Calculated properties

Formula, Space group, System, Functional, Remark, Result, expt.
rock-salt HfC, Fm-3m, +0.5% uniaxial strain along [001], SevenNet-l3i5 (machine-learned potential), without LO-TO splitting, maximum zone-center phonon frequency (no LO-TO splitting) 316 cm⁻¹, -
SbNbO4, Pna21, -1% biaxial strain in the (001) plane, DFT (PBEsol), -, "energy relative to the unstrained structure 1.406 meV/atom; average in-plane normal stress (+ tensile, − compressive) -1.663 GPa", -
wurtzite CdTe, P63mc, -, PW91, -, calculated direct band gap 0.569 eV, "CdTe (P63mc): band gap 1.47 eV (film, UV-Vis absorption)"
orthorhombic ordered Sc0.5In0.5N, Pna21, -, DFT (PBEsol), -, volume 14.8 Å^3/atom, -